Calculated properties

crystal & symmetry & case & theory & remark & result & measured \\
\hline
GaAlBSbP$_2$ & C2, monoclinic & - & HSE06 & - & theoretical band gap 0.9 eV & - \\
Pt$_6$Zn$_2$N & Fm-3m, cubic & - & PBEsol & without LO-TO splitting & highest optical phonon frequency at Γ 487 cm^-1 & - \\
ordered Cs$_{0.5}$Na$_{0.5}$MgP & P4mm, tetragonal & - & r2SCAN & - & conduction-band effective mass 0.24 mₑ & - \\
antiperovskite Y$_3$AlC & - & - & PET-OMAD-S (machine-learned potential) & - & volume per atom 23 Å³ per atom & - \\
MgCu$_2$GeTe$_4$ & I-42m, tetragonal & (001) in-plane biaxial strain of +3% & PBEsol & - & min. optical phonon freq. at Γ (imag. as negative) 43.29 cm^-1 & - \\
BeHgGeTe4 & I-4 & - & r2SCAN & without LO-TO splitting & highest optical phonon frequency at Γ 437 cm^-1 & - \\
SiC & Imm2 & -1.5% biaxial strain in the (001) plane & GFN1-xTB (tight binding) & - & volume per atom 12 Å³ per atom & unstrained SiC (27-layer polytype, R3m): volume = 10.34 Å³/atom (diffraction) \\
In$_6$AlAs$_7$ & I-4m2, tetragonal & - & PET-MAD-S 1.6 (machine-learned potential) & - & C44 35.62 GPa; Poisson's ratio (Voigt–Reuss–Hill average) 0.302; Vickers hardness predicted by an empirical model 3.954 GPa; longitudinal sound speed in the polycrystalline material 4.159 km s⁻¹; transverse sound velocity v$_t$ of the polycrystalline aggregate 2.214 km s⁻¹; elastic Debye temperature θ$_D$ 243.9 K & - \\
TiIrCoIn & F-43m, cubic & - & HSE06 & - & enthalpy of formation -0.6 eV/atom & - \\
BeZn$_5$SSe$_5$ & Pm, monoclinic & - & PBEsol & without LO-TO splitting & highest optical phonon frequency at Γ 479 cm^-1 & - \\
Y$_2$AgSn & P4/mmm, tetragonal & - & PET-OMAD-S (machine-learned potential) & - & enthalpy of formation -0.6 eV/atom & - \\
Na2CuRhCl6 & R3 & - & PBEsol & without LO-TO splitting & highest optical phonon frequency at Γ 327 cm^-1 & - \\